Simulation summary

DFT-r2SCAN predicts that LaAlSn [I41md, #109] has a shortest Al–Sn bond length of 2.61 Å and a shortest La–Al bond length of 3.46 Å. r2SCAN+rVV10 gives SrCaMgSbAs [Cmc21, #36] an effective mass of electrons of 0.38 m0. DFT-r2SCAN predicts that Ba2ZnIn7 [P-4m2] has a volume per atom of 29 Å3/atom. DFT-r2SCAN predicts that EuCuAs [P63/mmc, #194] has a local magnetic moment on Eu of 6.82 μB and a local magnetic moment on As of -0.06 μB. Experimentally, EuCuAs (P63/mmc) has an ordered moment of 6.95 μB (hexagonal BeZrSi-type, for Eu, 1.5 K, powder neutron diffraction). r2SCAN+rVV10 gives ZrSeS [P3m1, #156] a bandgap pressure coefficient αP of -75.4 meV/GPa, a calculated change in band gap per unit volumetric strain of 2.19 eV and a bulk modulus of elasticity of 29.0 GPa. DFT-r2SCAN predicts that Ca2Ag3AuAl4 [P-4m2, #115] has an elastic stiffness constant C11 of 107 GPa, an elastic stiffness constant C12 of 39.5 GPa, an elastic stiffness constant C13 of 66.0 GPa, an elastic stiffness constant C33 of 102 GPa, an elastic stiffness constant C44 of 28.5 GPa and an elastic stiffness constant C66 of 24.5 GPa. r2SCAN+U predicts that Mn2Ge2O7 [C2/m, #12] has a bandgap pressure coefficient αP of 7.4 meV/GPa, a calculated change in band gap per unit volumetric strain of -0.95 eV, a calculated aV (lowest direct gap) of -0.57 eV, a volume dependence of the magnetic moment, ∂ln m/∂ln V of 0.21 and a bulk modulus of elasticity of 128 GPa. DFT-r2SCAN predicts that Fe3Rh12Zn [P4/mmm] has an average net Bader charge per Fe atom of 0.79 e, an average net Bader charge per Rh atom of -0.24 e and an average net Bader charge per Zn atom of 0.53 e.